DFT results

crystal  space group  case  theory  remark  result  measured
rhombohedral Cd$_{3}$Zn$_{2}$O$_{5}$  R$\bar{3}$m  neutral Cd-site vacancy (site 1 of 2), 30-atom cell, chemical potentials of the pure elements  MACE-MPA-0 (machine-learned potential)  -  formation energy 2.41 eV  -
cubic GeSn$_{7}$  P$\bar{4}$3m  P on the Ge site, 1 in every 4 substituted  PBEsol  doubtful: it includes the strain energy of another functional's geometry  substitution energy 0.29 eV  -
tetragonal HfZr$_{3}$O$_{8}$  P$\bar{4}$m2  Nb on the Zr site (site 1 of 2), 1 in every 12 substituted  PW91  -  net spin moment of the cell 1 μB; largest spin moment on one atom 0.743 μB  -
monoclinic copper germanium selenide(0 1 0) surface  Cc  d$_{slab}$ = 11.9 Å  PBE  -  ionization potential 4.78 eV  -
trigonal MgZn$_{3}$O$_{4}$(11$\bar{2}$0) surface  P3m1  d$_{slab}$ = 6.4 Å  HSE06@PBE  -  ionization potential 7.30 eV  -
tetragonal Cs$_{5}$ClBr$_{4}$(1 0 0) surface  I4/m  d$_{slab}$ = 11.3 Å  PBEsol  -  electron affinity 1.36 eV  -
Mg6CuSn  Amm2  In substituting for Mg (site 1 of 4), 16.7% In  PBE  -  lattice constant a 5.181 Å; lattice constant b 6.120 Å; lattice constant c 10.94 Å; mean distance from the doped site to its 12 nearest neighbours 3.149 Å  -
orthorhombic TiGeO$_{4}$(0 1 0) surface  Cmmm  d$_{slab}$ = 13.0 Å  LAK  -  electron affinity 6.27 eV  -
3R-NbS2  R3m  sheet, 1 layer  PBE  -  work function 6.06 eV  -
trigonal InAl$_{2}$N$_{2}$As  P3m1  -  SevenNet-l3i5 (machine-learned potential)  -  formation energy -0.33 eV per atom  -
La2YLuO6  P3m1  -  PBE  -  lattice constant a 3.794 Å; lattice constant c 11.94 Å; density 7.115 g/cm³; mean distance to the nearest neighbour 2.337 Å; shortest distance between two atoms 2.202 Å  -
tetragonal TiVO$_{4}$(1 0 0) surface  P$\bar{4}$2$_{1}$m  d$_{slab}$ = 6.8 Å  PBEsol  doubtful  density of states within about 0.2 eV of the Fermi level 0.297 states/eV per atom; spin polarisation near the Fermi level 70.56 %  -
trigonal GaAlN$_{2}$(11$\bar{2}$0) surface  P3m1  d$_{slab}$ = 9.4 Å  PBEsol  -  mean distance to the nearest neighbour 1.864 Å; distance between the film's outermost nuclei 7.979 Å; shortest distance between two atoms 1.797 Å  -
Al4Ni3Ag  R-3m  -  PBE  -  transverse speed of sound in a polycrystal 3.184 km/s; elastic Debye temperature 443.4 K  -
rhombohedral InAl$_{3}$O$_{6}$  R3  -  HSE06  -  computed band gap 5.24 eV  -
monoclinic Bi$_{2}$Sb$_{4}$Te$_{9}$  C2/m  nanosheet, 1-layer  LDA  -  electron affinity 4.51 eV  -
alumotantite (aluminum tantalate)  -  neutral O-site vacancy (next to 2 Al and 1 Ta), 48-atom host supercell  HSE06@PBE  -  computed widest gap near the Fermi level 3.247 eV; computed gap between filled and empty levels 1.965 eV  -
monoclinic SnSi$_{2}$O$_{6}$  C2  -  SevenNet-l3i5 (machine-learned potential)  -  volume 14.8 Å³ per atom  -
trigonal Pb$_{3}$CSe  P3m1  -  rev-vdW-DF2  -  density of states within about 0.2 eV of the Fermi level 0.392 states/eV per atom  -
chalcopyrite CuAlS2  I-42d  (110) surface, 7.6 Å film  PW91+U  -  computed smallest direct gap 2.465 eV  bulk CuAlS2 (chalcopyrite, I-42d): band gap = 3.5 eV (direct)
MnFe6  C2/m  (100) surface, 8.7 Å film  PBEsol  -  mean distance to the nearest neighbour 2.391 Å; distance between the film's outermost nuclei 7.887 Å; shortest distance between two atoms 2.349 Å  -
Ti2Ru3RhAl2  I-4m2  neutral Ru-on-Rh antisite, 32-atom cell  PBE  -  mean outward shift of the defect site's first shell of neighbours -0.020 Å; largest shift of a host atom 0.035 Å  -
hexagonal iron telluride(11$\bar{2}$0) surface  P6$_{3}$/mmc  d$_{slab}$ = 6.0 Å  PBEsol  -  work function 4.53 eV  FeTe (P4/nmm): work function = 4.43 eV (film, 10 layers, (001) face, UPS)
Ge2SbGaTe5  P3m1  -  LDA  -  density of states within about 0.4 eV of the Fermi level 0.342 states/eV per atom  -